Computed values

With DFT (PBEsol), we obtain for silicon (111) functionalized with a 2:1 mixed monolayer of phosphorus and CN a surface grafting energy of 0.0413 eV per site. Calculations on the (001) surface of Hf2Bi [I4/mmm] (another cut) with r2SCAN+rVV10 yield a surface formation energy of 1.40 J m-2. With HSE06+D3, we obtain for trigonal ZnInIO6 [P321] a magnetic moment per atom of 0.00 μB per atom. Calculations on orthorhombic Sr3PO4N [Fmm2] (compare: mixture) with PBE against the same mixture yield a formation energy from competing phases (GGA-PBE) of 31 meV per atom. Calculations on Ir3Ga2Ge5 [I4/mmm] with r2SCAN meta-GGA yield a volume per atom of 16.5 Å^3/atom. With r2SCAN meta-GGA, we obtain for hexagonal LiReN2 [P6_3/mmc] a G of 134 GPa and a Young's modulus of elasticity of 328 GPa. Calculations on tetragonal K2Na2Mg3H10 [I4/mmm] with r2SCAN meta-GGA yield a heat of formation of -0.30 eV atom⁻¹. Calculations on hexagonal GdPd2Al3 [P6/mmm] with r2SCAN meta-GGA yield a crystallographic density Dx of 7.08 g/cc, an energy relative to competing phases of -37 meV per atom, an energy of cohesion of 4.71 eV atom⁻¹ and a N(EF) of 0.39 per eV per atom. With r2SCAN meta-GGA, we obtain for cubic AcAlO3 [Pm-3m] a calculated Eg of 4.73 eV. Calculations on trigonal Sr4Ca2Se3Cl6 [P31m] with rev-vdW-DF2 yield a volume per atom of 28.5 Å^3/atom. Calculations on orthorhombic GaAlS3 [Cmc2_1] with HSE06+D3 yield a calculated minimum direct energy gap of 3.57 eV, a crystallographic density Dx of 3.41 g/cc and an energy relative to competing phases of -4 meV per atom. When CuI (F-43m) is measured, the ionisation energy is 6 eV (photoemission threshold) and the electron affinity is 3 eV. Calculations on a (001)-oriented surface of tetragonal CuI [P4/nmm] with r2SCAN+rVV10 yield an ionization potential (same functional as the slab calculation) of 4.80 eV and an electron affinity χ at the slab's level of theory of 2.79 eV. As measured, GdNiAl4Ge2 (R-3m) has a saturation moment per atom of 0.8413 μB (polycrystal, in a saturating field, 3 K, VSM magnetisation at 80 kOe). With r2SCAN meta-GGA, we obtain for GdNiAl4Ge2 [R-3m] (remark: the magnetic order is undecided) a highest magnetic moment on any atom of 7.05 μB, a Js of 0.00 T, an unsigned degree of spin polarisation at EF of 0.0 % and a min(E_non-FM) − EFM of -2 meV per magnetic atom. With r2SCAN+U, we obtain for rhombohedral NaVTeO6 [R3] a heat of formation of -1.67 eV atom⁻¹. With r2SCAN meta-GGA, we obtain for α-TaO(PO4) a heat of formation of -2.79 eV atom⁻¹. Calculations on monoclinic RbKZrO3 [Cc] with r2SCAN+rVV10 yield a volume per atom of 18.4 Å^3/atom. With PBEsol, we obtain for HfO2: monoclinic HfO2 with 2 Ti and 2 H added, and 2 Hf removed, structure fdfa4b an energy change from the start of -1.08 eV. Calculations on tetragonal Ca2ZnGe2O7 [P-42_1m] with r2SCAN+rVV10 yield a crystallographic density Dx of 4.15 g/cc, an energy relative to competing phases of 43 meV per atom and an energy of cohesion of 5.25 eV atom⁻¹. Calculations on Si with 40% Ge, doped with 10^20 cm⁻³ B, grown at 750 °C with HSE (25% exact exchange in Si, 33% in Ge) defect energies with mass action (remark: an upper limit) yield a log10 of the compensating charge concentration in cm⁻³ of 12. With r2SCAN meta-GGA, we obtain for γ-BiB3O6 [P21/c] a hole self-trapping energy of 0.59 eV and a single-particle level of the hole polaron measured from the VBM of 1.78 eV. With r2SCAN meta-GGA, we obtain for a (211)-oriented surface of rocksalt VH [Fm-3m] a surface formation energy of 2.13 J m-2. Calculations on Si: silicon with 1 C added and 3 Si removed, in charge state −2, structure 21445f with PBEsol yield an energy change from the start of 0.12 eV. Calculations on an interstitial H atom in orthorhombic ZnSnP14 [Pnma] with the study of a defect (r2SCAN, against HSE06's band edges) yield an E_form (mid-gap Fermi level, growth conditions favoring the defect) of 1.16 eV and a ΔE_form(H_i, q = +1) at the VBM of 0.22 eV. Calculations on a (100)-oriented surface of orthorhombic LaSI [Pbca] with r2SCAN+rVV10 yield a valence band maximum below the vacuum level of 6.40 eV.